Simulation summary

Compound & Space group & System & Functional & Remark & Result & experiment \\
\hline
LaIrGe2Si & I4mm & neutral Si-on-Ge antisite, 25-atom cell & rev-vdW-DF2 & - & density of states within about 0.4 eV of the Fermi energy 0.314 states/eV per atom & - \\
NiPtRuV & Pmmm, no. 47 & - & vdW-DF2 & - & density of states within about 0.4 eV of the Fermi energy 1.019 states/eV per atom & - \\
Pt$_{7}$VGe$_{2}$ & I4/mmm, no. 139 & - & r²SCAN & - & density of states within about 0.4 eV of the Fermi energy 0.504 states/eV per atom; degree of spin polarisation around E$_{F}$ 29.36 %; highest spin moment of any atom 1.656 μB & - \\
Zr$_{2}$BTe & P6$_{3}$/mmc, no. 194 & $\mathrm{Br_{Te}}$ defect, 25% Br doping & GGA-PBEsol & - & density of states within about 0.4 eV of the Fermi energy 0.421 states/eV per atom & - \\
CoSi$_{4}$ & P3$_{1}$21, no. 152 & neutral $\mathrm{Vac_{Si}}$ defect (site 2 of 3), cell size N$_{atoms}$ = 30 & LDA & doubtful: the average over energy may be far from the value at the Fermi level itself, and can even change the other way & density of states within about 0.4 eV of the Fermi energy 0.271 states/eV per atom & - \\
PtNb$_{6}$Ge & Pm$\bar{3}$, no. 200 & - & HSE06 & - & density of states within about 0.4 eV of the Fermi energy 1.046 states/eV per atom & - \\
In$_{3}$YTe$_{4}$ & R$\bar{3}$m, no. 166 & neutral $\mathrm{Vac_{Te}}$ defect (next to 3 In and 3 Y), cell size N$_{atoms}$ = 32 & r²SCAN & - & density of states within about 0.4 eV of the Fermi energy 0.288 states/eV per atom & - \\
Mn$_{6}$ScGe$_{6}$ & P6/mmm, no. 191 & - & HSE03 & - & density of states within about 0.4 eV of the Fermi energy 0.494 states/eV per atom; degree of spin polarisation around E$_{F}$ -40.89 %; highest spin moment of any atom 3.376 μB & ordered moment 2.12 μB (for Mn, 1.5 K, neutron powder diffraction) \\